Calculated properties

tetragonal indium aluminum phosphide (InAlP2) (P-4m2, no. 115) by GW (G₀W₀@PBE) → calculated band gap 2.22 eV [expt.: Al0.5In0.5P (alloy, F-43m): smallest direct gap 2.61 eV (film, 6e+17 carriers per cm³, p-type cladding layer in laser structure, photoreflectance)]
Zr2HfN3 (P-3m1) by GGA-PBEsol → resistivity at 300 K 12.3 μΩ cm
tetragonal Pt2Si, +2.25% strain applied along the [100] axis by CHGNet 0.3.0 (machine-learned potential) (remark: doubtful) → energy relative to the unstrained cell 2.171 meV/atom, uniaxial stress, positive in tension 1.739 GPa
beta-Pd3Mg (Pm-3m) by GGA-PBE → density of states within about 0.2 eV of the Fermi level 0.952 states/eV per atom, mean Fermi velocity 3.164 10⁵ m/s
tetragonal hafnium vanadium boride (HfVB2) (P4/mmm, no. 123) by SevenNet-0 (machine-learned potential) → energy of formation -0.10 eV per atom
tetragonal yttrium gallium nitride (YGaN2) (P-4m2, no. 115) by HSE → calculated band gap 1.64 eV
hexagonal Be (P63/mmc, no. 194), +0.75% equibiaxial strain in (10-10) by MACE-MPA-0 (machine-learned potential) → volume 7.8 Å³ per atom [expt.: unstrained Be (P63/mmc): volume 8.11 Å³/atom (diffraction)]
beta-brass (ZnCu), -2% equibiaxial strain in (111) by GGA-PBEsol → lattice constant a 2.882 Å, density 8.951 g/cm³, mean distance to the nearest neighbour 2.478 Å, shortest distance from Cu to its first shell of neighbours 2.478 Å, longest distance from Cu to its first shell of neighbours 2.550 Å, strain normal to the (111) plane 1.220 % [expt.: unstrained ZnCu (zhanghengite, Pm-3m): density 8.32 g/cm³ (calculated from X-ray cell); unstrained ZnCu (β' (β-brass), CsCl type, Pm-3m): a = 2.95 Å (298 K)]
hexagonal magnesium zinc oxide (MgZnO2) (P-6m2, no. 187), (0001) biaxial strain, ε_∥ = -3%, ε_⊥ = 0 by GGA-PBE → calculated band gap 1.58 eV [expt.: MgZnO2 (alloy, P63mc): band gap 4.5 eV (film)]
tetragonal cesium rubidium bromide (CsRbBr2) (P4/mmm, no. 123) by GGA-PBE → transverse speed of sound in a polycrystal 1.302 km/s, elastic Debye temperature 119.6 K
rhombohedral NaNGeO (R3m, no. 160) by MACE-MPA-0 (machine-learned potential) (remark: doubtful: the cell is unstable against strain in DFT) → elastic constant C44 3.07 GPa, Poisson's ratio (Hill average) 0.324
B2 CuPd by GGA-PBE → volume 13.7 Å³ per atom [expt.: volume 13.34 Å³/atom (diffraction)]
tetragonal zirconium tantalum germanide (ZrTaGe2) (P4/mmm, no. 123) by MACE-MPA-0 (machine-learned potential) (remark: without LO-TO splitting) → top optical phonon 244 cm⁻¹
Ru, at 9 GPa by GGA-PBEsol → elastic Debye temperature 596.5 K [expt.: Ru (P63/mmc) at ambient pressure: Debye temperature 600 K (0 K)]
BaSi (Cmcm) by r²SCAN → density of states within about 0.2 eV of the Fermi level 0.230 states/eV per atom, mean Fermi velocity 3.110 10⁵ m/s, Drude plasma energy (mean over directions) 1.619 eV, resistivity times mean free path, ρλ (mean over directions) 80.84 10⁻¹⁶ Ω m²
VAs (P63/mmc) by GGA-PBEsol → density of states within about 0.2 eV of the Fermi level 0.651 states/eV per atom, mean Fermi velocity 2.205 10⁵ m/s, Drude plasma energy (mean over directions) 2.746 eV, Drude plasma energy (in the basal plane) 2.529 eV, Drude plasma energy (along c) 3.135 eV, resistivity times mean free path, ρλ (mean over directions) 16.89 10⁻¹⁶ Ω m²